Computed values

Q: What does rev-vdW-DF2 give for ReCl6 [No. 148] (ε_[0001] = -1%, uniaxial)?
A: The volume is 23.4 Å³ per atom.

Q: What does PET-OMat-S (machine-learned potential) give for NiFeB [No. 46] (ε_[010] = +2.4%, uniaxial)?
A: The volume is 9.0 Å³ per atom.

Task: estimate the optB86b-vdW result for HgSn2ZnO4 [P4/nmm] (remark: doubtful: it includes the strain energy of another functional's geometry).
Answer: formation energy -1.07 eV per atom

Task: estimate the GGA-PBE result for Pt7IrSi8 [No. 6] ((100) in-plane biaxial strain of +3%).
Answer: volume 15.8 Å³ per atom

Q: What does r²SCAN give for MnCoPt3Ni3 [P-4m2]?
A: The density of states within about 0.2 eV of the Fermi level is 0.598 states/eV per atom, the spin polarisation near the Fermi level is -52.11 % and the largest spin moment on one atom is 3.889 μB.

Task: estimate the LAK result for NbZrN2 [No. 166].
Answer: density of states within about 0.4 eV of the Fermi level 0.362 states/eV per atom

Task: estimate the GGA-PBE result for PdCoFe2 [No. 47].
Answer: net magnetic moment 1.90 μB per atom

Task: estimate the LDA (VWN) result for α-ZrNCl (remark: doubtful).
Answer: hole mass (harmonic mean over directions) 0.656 m_e

Task: estimate the GGA-PBEsol result for GaAlSe3 [No. 12] (remark: doubtful).
Answer: density of states within about 0.2 eV of the Fermi level 0.054 states/eV per atom

Task: estimate the PET-OMAD-S (machine-learned potential) result for HfSiC2 [No. 186].
Answer: elastic constant C44 28.74 GPa, Poisson's ratio (Hill average) 0.347, longitudinal speed of sound in a polycrystal 5.722 km/s, transverse speed of sound in a polycrystal 2.769 km/s and elastic Debye temperature 393.5 K

Q: What does GGA-PBE give for TiZn [Pm-3m] (on the lattice of TiFe)?
A: The calculated band gap is 0.00 eV.

Task: estimate the GGA-PBEsol result for an ultrathin sheet of WSeTe.
Answer: mean in-plane Young's modulus of the sheet 109.7 N/m

Task: estimate the GGA-PBE result for Bi2TaSbO8 [Cm] (-0.75% biaxial strain in the (010) plane).
Answer: calculated smallest direct gap 3.074 eV

Task: estimate the r²SCAN result for a sheet of WSSe.
Answer: calculated band gap 1.96 eV

Q: What does LDA give for NiCo2Si6 [No. 139]?
A: The volume is 12.3 Å³ per atom.

Task: estimate the r²SCAN result for CrYGe3 [No. 194] (ferromagnetic) (remark: doubtful: it includes the strain energy of another functional's geometry).
Answer: formation energy -0.37 eV per atom

Q: What does EAM (force field) give for Ti2TaMoAl12 [P4/mmm] (+3% shear strain between [110] and [001]) (remark: doubtful: it relaxed to a cell whose proportions differ from the given one's by over 8%)?
A: The energy relative to the unstrained cell is 1.416 meV/atom and the shear stress is 0.895 GPa.

Q: What does EAM (force field) give for Co4MoTi [No. 187] (+1.2% shear, axes [0001] and [1-100])?
A: The energy relative to the unstrained cell is 0.273 meV/atom and the shear stress is 0.541 GPa.

As measured, HfTiO4 (orthorhombic alpha-PbO2 type, disordered, Pbcn) has a formation enthalpy of -2034 kJ/mol, or -3.513 eV/atom (powder, 298 K, oxide-melt solution calorimetry with tabulated oxide enthalpies).
Q: What does r²SCAN give for ordered Hf0.5Ti0.5O2 [No. 18]?
A: The formation energy is -3.61 eV per atom.

Q: What does LDA give for a sheet of GeP (-1% biaxial strain in its plane)?
A: The electron affinity is 4.22 eV.

Q: What does WC give for FeRuS4 [No. 10]?
A: The bulk modulus is 174 GPa.

Q: What does r²SCAN give for VNbTa4N6 [No. 174] (pressure: 7.5 GPa)?
A: The lattice constant a is 5.132 Å, the lattice constant c is 5.707 Å, the density is 12.14 g/cm³, the mean distance to the nearest neighbour is 2.056 Å, the shortest distance from V to its first shell of neighbours is 2.105 Å and the longest distance from V to its first shell of neighbours is 2.105 Å.

Task: estimate the GGA-PBE result for an ultrathin sheet of SnSO4 (ε_biax = +1% in plane).
Answer: electron affinity 3.48 eV

Q: What does PBE+D3(BJ) give for ZrPtS4 [No. 164]?
A: The volume is 19.6 Å³ per atom.